Calculated properties

ordered Mg0.5Cd0.5Se [P3m1]
functional: MACE-MPA-0+D3(BJ) (machine-learned potential)
volume per atom: 28 A^3/atom

CaH2 [Fm-3m]
functional: PBEsol
volume per atom: 13 A^3/atom
experiment: CaH2 (Pnma): volume 11.98 Å³/atom (diffraction)

Ta2AsP [Imm2]
functional: MACE-MPA-0 (machine-learned potential)
volume per atom: 17 A^3/atom

wurtzite GaP [P63mc]
functional: PW91
volume per atom: 21 A^3/atom
experiment: GaP (F-43m): volume 20.24 Å³/atom (diffraction)

Hf2CN [P4/nmm], superlattice period 4 + 4
functional: PET-OMat-S (machine-learned potential)
volume per atom: 12 A^3/atom

Mg2CdAs2 [P-4m2]
functional: PW91
volume per atom: 22 A^3/atom

NiAgCu2Al2 [P4mm], 2 + 2 superlattice
functional: MACE-MPA-0 (machine-learned potential)
volume per atom: 13 A^3/atom

ThPSe [P4/nmm]
functional: PBEsol
volume per atom: 22 A^3/atom

BaPtAl [P-6m2]
functional: PET-OMat-S (machine-learned potential)
volume per atom: 28 A^3/atom

FeCoPt2Pd2Ni2 [Pmmm], superlattice period 1 + 1
functional: PBE
volume per atom: 14 A^3/atom

AgAu [P3m1], superlattice period 4 + 4
functional: PBEsol
volume per atom: 17 A^3/atom

ordered Cs0.5K0.5AlF4 [P-4m2], superlattice period 1 + 1
functional: PBEsol
volume per atom: 18 A^3/atom

ordered Zn0.5Cd0.5Se0.5Te0.5 [P-4m2], superlattice period 2 + 2
functional: PBEsol
volume per atom: 28 A^3/atom

AlInGa2As4 [P-4m2], 1 + 1 superlattice
functional: PBEsol
volume per atom: 24 A^3/atom

Sc2AlN3 [Immm]
functional: PET-MAD-S 1.6+D3(BJ) (machine-learned potential)
volume per atom: 10 A^3/atom

ordered Cd0.25Hg0.25Zn0.5Se0.5Te0.5 [Pc], superlattice period 2 + 2
functional: PBEsol
volume per atom: 28 A^3/atom

PdPtBiSn [P-6m2], superlattice period 2 + 2
functional: PBE
volume per atom: 22 A^3/atom

HfZrSO [P3m1], 1 + 1 superlattice
functional: optB88-vdW
volume per atom: 15 A^3/atom

TaMoW6 [R-3m], superlattice period 1 + 1
functional: EAM (force field)
volume per atom: 16 A^3/atom

AgCu3Ni2Al2 [Pmm2]
functional: r2SCAN
volume per atom: 12 A^3/atom

PbMgSe2 [P63mc]
functional: PBEsol
volume per atom: 32 A^3/atom

ordered PdSi0.5Ge0.5 [Pmc21], superlattice period 1 + 1
functional: PET-OMat-S (machine-learned potential)
volume per atom: 16 A^3/atom

ordered In0.5Ga0.25Al0.25P [Cm]
functional: PBEsol
volume per atom: 23 A^3/atom

Ga3P2As [Cm]
functional: PBEsol+D3
volume per atom: 21 A^3/atom